| compound | space group | theory | remark | maximum zone-center phonon frequency (no LO-TO splitting) [cm^-1] | experiment |
|---|---|---|---|---|---|
| NbP (niobium phosphide) | I41md | DFT-PBEsol | without LO-TO splitting | 390 | highest zone-centre phonon 391 cm⁻¹ (single crystal, Raman at room temperature) |